[ωB97X] α-WO3 (P4/ncc), Rh(W), 12.5% Rh (remark: doubtful: the moment doesn't fit the electron count, so bands are partly filled on this k-mesh): theoretical widest gap near the Fermi level = 0.603 eV, theoretical gap between filled and empty levels = 0.000 eV, net spin moment of the cell = 2.5 μB, largest spin moment on one atom = 1.050 μB [experimental value: WO3 (P21/c): band gap = 2.6 eV (n-type)]
[PBEsol] Pt5Ni6 (P1), neutral V(Ni) (site 5 of 6), 33-atom cell, Ni-rich: defect formation energy = 1.42 eV
[HSE06] BaRh2Zn(11-20) surface (R3m), 4.4 Å film (remark: doubtful: it includes the strain energy of another functional's geometry): surface energy = 1.06 J/m²
[LDA] BaSrCo4P8 (P4/mmm) (remark: doubtful: it includes the strain energy of another functional's geometry): energy of mixing from BaCo2P4 and SrCo2P4 in the I4/mmm structure = 4.862 meV/atom
[r²SCAN] Hf4RhCu (P4/mmm), neutral Hf vacancy (next to 4 Cu and 9 Hf), 24-atom cell: mean outward shift of the defect site's first shell of neighbours = -0.124 Å, largest shift of a host atom = 0.370 Å
[SOGGA] Pd4CuSn (C2/m), neutral Pd vacancy (next to 2 Cu, 7 Pd and 3 Sn), 36-atom cell, from the pure elements (remark: doubtful: it includes the strain energy of another functional's geometry): defect formation energy = 1.41 eV
[HSE06] K2Ni3S4 (Fddd), (010) surface, 5.0 Å film: theoretical band gap = 1.28 eV
[r²SCAN] GeHfO3 (R3m), Ag(Ge), 1 in 7: lattice constant a = 5.769 Å, lattice constant c = 7.345 Å, mean distance from the doped site to its 3 nearest neighbours = 2.571 Å, change in volume per atom = 0.333 %
[r²SCAN] Y3N2 (R-3m), neutral V(Y) (3-fold site), 35-atom cell: density of states within about 0.4 eV of the Fermi level = 0.532 states/eV per atom
[PBEsol] orthorhombic MgGeN2, As(Mg), 25% As: theoretical widest gap near the Fermi level = 0.598 eV, theoretical gap between filled and empty levels = 0.000 eV [experimental value: MgGeN2 (Pna21): band gap = 4.28 eV (film, optical transmittance)]
[EV93] Ti2MoPd (Fm-3m), (110) surface, 4.4 Å film: density of states within about 0.2 eV of the Fermi level = 0.804 states/eV per atom
[r²SCAN] TaV4Ga3 (Immm): lattice constant a = 3.420 Å, lattice constant b = 4.136 Å, lattice constant c = 16.18 Å, density = 8.614 g/cm³, mean distance to the nearest neighbour = 2.589 Å, shortest distance between two atoms = 2.518 Å
[r²SCAN] Ti2Nb2C3 (C2/m): volume = 12.0 Å³ per atom
[PBEsol] Bi2AsTe (R-3m), neutral He(i), 32-atom cell: density of states within about 0.4 eV of the Fermi level = 0.495 states/eV per atom
[r²SCAN] In6Ga2TeSe7, Si substituting for In (site 3 of 6) in a sheet, 1 in 12: theoretical widest gap near the Fermi level = 1.595 eV, theoretical gap between filled and empty levels = 0.000 eV
[AM05] laurionite-type BaHOCl, neutral V(Cl), 32-atom cell: theoretical widest gap near the Fermi level = 3.874 eV, theoretical gap between filled and empty levels = 0.503 eV
[HSEsol] Pd2GeO6 (C2/m), freestanding sheet, 3 layers: theoretical band gap = 2.94 eV
[PBEsol] CaCuBi (P31m), neutral Bi(Ca), 27-atom cell, from the pure elements: defect formation energy = 2.82 eV
[r2SCAN+D3(BJ)] Mo2V2S7Se (P3m1), neutral Vac(S) (site 6 of 7), 36-atom cell, from the pure elements: defect formation energy = 3.37 eV
[HSE06] YInGaN3(100) surface (P2_1), 10.6 Å film: electron affinity = 3.94 eV
[r²SCAN] CaMgAgGa (F-43m), Au(Ag), 1 in 8: substitution energy = -0.86 eV
[LDA] BaRh4Sn6 (I-42m), (001) surface, 14.4 Å film: density of states within about 0.2 eV of the Fermi level = 0.490 states/eV per atom
[HISS] Cs2GeCl5Br (I4mm), (100) surface, 11.0 Å film: ionization potential = 8.05 eV
[PET-OMat-S (machine-learned potential)] A15 Nb3Ge (Pm-3n), V substituting for Nb, 1 in 24: substitution energy = 0.17 eV